Simulation summary

BaSrPb4O6 [Amm2], on the lattice of BaSrSn4O6 by rSCAN → harmonic average of the effective mass of holes over crystal directions 0.638 m₀
monoclinic HfSi3O8 [C2/m] by DFT (PBEsol) → harmonic average of the effective mass of holes over crystal directions 1.512 m₀
rhombohedral CsAuF6 [R-3] by optB86b-vdW (remark: doubtful) → harmonic average of the effective mass of holes over crystal directions 6.208 m₀
monoclinic BaZrPbO5 [C2/c] by r²SCAN+rVV10 → harmonic average of the effective mass of holes over crystal directions 0.738 m₀, median optical transition energy E_med 6.766 eV
tungstenite (WS2) [P6_3/mmc], +1.2% shear strain between [11-20] and [1-100] by MVS → harmonic average of the effective mass of holes over crystal directions 0.676 m₀ [expt.: WS2 (single layer, P63/mmc): hole mass = 0.4 m_e (monolayer, film, 110 K, ARPES)]
trigonal PbCd3SSe3 [P3m1] by DFT (PBEsol) → harmonic average of the effective mass of holes over crystal directions 0.733 m₀
orthorhombic HfTi3O8 [Immm] by BLYP → harmonic average of the effective mass of holes over crystal directions 2.572 m₀
triclinic C16H10ZnN4O2 [P-1], at 3 GPa by LAK → harmonic average of the effective mass of holes over crystal directions 1.736 m₀
monoclinic Tl4C2Te5Se [C2] by HLE16 → harmonic average of the effective mass of holes over crystal directions 1.010 m₀
monoclinic C10Br8N2 [P2_1/c], at 2 GPa by HSE06+D3(BJ) (remark: doubtful) → harmonic average of the effective mass of holes over crystal directions 2.269 m₀
tetragonal MgCd4S4Te [I-4m2] by DFT (PBEsol) (remark: doubtful) → harmonic average of the effective mass of holes over crystal directions 0.551 m₀
cubic Sc2Hg3Sb4 [P-43m], +2.4% uniaxial strain along [110] by revTPSS → harmonic average of the effective mass of holes over crystal directions 0.115 m₀
trigonal In5AlP4As2 [P3m1] by MS0 → harmonic average of the effective mass of holes over crystal directions 0.163 m₀
monoclinic C12H8O2S [C2/c], at 0.5 GPa by rVV10 → harmonic average of the effective mass of holes over crystal directions 2.706 m₀
Li3VSSe3 [R3m] by DFT (PBEsol) (remark: doubtful) → harmonic average of the effective mass of holes over crystal directions 1.478 m₀, ν_VRH 0.312
monoclinic CBr4 [C2/c], at 8 GPa by EV93 → harmonic average of the effective mass of holes over crystal directions 1.871 m₀